1. AlB3N4 in P-6m2: DFT (LDA) volume 10 Å³ per atom
2. BaSr2MgGe2O8 in P-3m1: rigid-ion Morse (force field) volume 14 Å³ per atom
3. LuMn4B3O10 in Cm: PBE+U volume 11 Å³ per atom
4. CuCoAl in Pmmm: PET-OMat-S (machine-learned potential) volume 14 Å³ per atom
5. ordered CuIn0.5Ga0.5Se2 in I-4: DFT-PBEsol volume 23 Å³ per atom
6. LiGeTaO5 in C2/c, uniaxial [010] strain of -1.2%: PET-OMat-S (machine-learned potential) volume 13 Å³ per atom; vs observed: unstrained LiGeTaO5 (C2/c): volume = 12.53 Å³/atom (293 K, diffraction)
7. Cu6Ir3Pt in P-6m2, at 2 GPa: SevenNet-0 (machine-learned potential) volume 13 Å³ per atom
8. In8N7P in Cm: DFT-PBE volume 17 Å³ per atom